## GaP (#119)
HSE06 hybrid DFT results
calculated energy band gap: 0.00 eV
experiment: GaP (phase not stated): band gap 2.32 eV (77 K)

## beta-Si3N4
DFT (PBEsol) results
calculated energy band gap: 4.19 eV
experiment: Si3N4 (amorphous): band gap 5.0 eV (approximate value)

## KNbSe2 (P63/mmc), -3% biaxial strain in the (0001) plane
GW (G0W0 from PBE) results
calculated energy band gap: 1.08 eV

## Na2SrSnO4 (P-6m2), +1.6% uniaxial strain along [0001], other dimensions held
GW (G0W0 from PBE) results
calculated energy band gap: 1.93 eV

## Cd4HgSe2Te3 (#44), biaxial ε∥ = +1%, (100) plane
HSE06+D3(BJ) results
calculated energy band gap: 0.90 eV

## SiC (P63mc), -0.5% biaxial strain in the (0001) plane
DFT (PBEsol) results
calculated energy band gap: 1.83 eV
experiment: unstrained SiC (3C): band gap 2.3 eV (indirect; same value listed for 0 K and room temperature)

## Fe4Mn (#166), under 4.5 GPa pressure
DFT (PBE) results
calculated energy band gap: 0.00 eV

## Sr2RuNbO6 (#87), biaxial ε∥ = +1.5%, (001) plane
HSE06 hybrid DFT results
calculated energy band gap: 0.00 eV

## BiSbS3, two-dimensional (2D) nanosheet
HSEsol results
calculated energy band gap: 1.24 eV

## Hf2ZrGeO8 (#25), same cell size and shape as Hf2ZrNbO8
WC results
calculated energy band gap: 0.73 eV

## YAlN2 (#160)
HSE06@PBE results
calculated energy band gap: 2.88 eV

## Ag2CO3 (P21/m), -1.6% uniaxial strain along [010]
rVV10 results
calculated energy band gap: 0.49 eV
experiment: unstrained Ag2CO3 (monoclinic, P21/m): band gap 2.5 eV

## LaMn3Si2 (P6/mmm), spins ferromagnetic
WC results
calculated energy band gap: 0.00 eV

## PbCdTe2 (#156)
LDA (VWN) results
calculated energy band gap: 0.73 eV

## Co3Ir (#25)
DFT (PBE) results
calculated energy band gap: 0.00 eV

## ordered InSe0.5S0.5 (#160), biaxial ε∥ = +1.5%, (0001) plane
HSE06@PBE results
calculated energy band gap: 0.75 eV

## CaNb2O6 (#136)
PW91 results
calculated energy band gap: 1.92 eV

## α-LiBi
r2SCAN meta-GGA results
calculated energy band gap: 0.00 eV
experiment: band gap 0 eV (a metal, no gap)

## InAgS (#47), under 15 GPa pressure
DFT (PBEsol) results
calculated energy band gap: 0.00 eV

## KTcO4 (I41/a), at 3 GPa
BLYP results
calculated energy band gap: 3.26 eV

## ordered Hf0.25Zr0.75C (#221), biaxial ε∥ = +1.2%, (110) plane
DFT (PBEsol) results
calculated energy band gap: 0.00 eV

## MoP (#194), biaxial ε∥ = +3%, (0001) plane
DFT (PBEsol) results
calculated energy band gap: 0.00 eV
experiment: unstrained MoP (P-6m2): band gap 0 eV (a metal, no gap)

## cubic BaTiO3
PBE0 results
calculated energy band gap: 3.89 eV
experiment: band gap 3.41 eV (thermal gap from high-temperature equilibrium conductivity (above 600 C), conductivity minimum vs PO2)

## HfO2 (Pca21)
r2SCAN meta-GGA results
calculated energy band gap: 4.86 eV
experiment: HfO2 (monoclinic, P21/c): band gap 5.7 eV